Calculated properties

vanadium molybdenum oxide (V2MoO6) in P21/c
functional: r2SCAN
net spin moment: 0.44 μB/atom

ZrC (zirconium carbide) in F-43m, on the lattice of TiC
functional: PET-MAD-S 1.6 (machine-learned potential)
compression modulus: 323 GPa
experiment: unstrained ZrC (Fm-3m): bulk modulus = 223.1 GPa

TaSe2, sheet, on the lattice of MoSe2
functional: r2SCAN
work function φ: 5.36 eV

CrTi6C4Si in P-6m2
functional: r2SCAN
near-Fermi-level density of states (DOS, window half-width ≈ 0.4 eV): 0.336 states/eV per atom
DOS spin polarization near E_F: 3.85 %
largest atomic spin magnetic moment: 3.309 μ_B

Co2Ta2VO8 in C2/c
functional: PBE+U
atomic volume: 11.7 Å³/atom

h-boron nitride in P63/mmc
functional: r2SCAN+rVV10
remark: doubtful
orientationally averaged effective hole mass (harmonic average): 1.202 m0

BaH2 (barium hydride) in Pnma
functional: PET-OMat-S+D3(BJ) (machine-learned potential)
atomic volume: 18.1 Å³/atom
experiment: volume = 18.54 Å³/atom (diffraction)

GeSi6C6Sn in R3m, +2% uniaxial strain along [11-20]
functional: GFN1-xTB (tight binding)
near-Fermi-level density of states (DOS, window half-width ≈ 0.4 eV): 0.077 states/eV per atom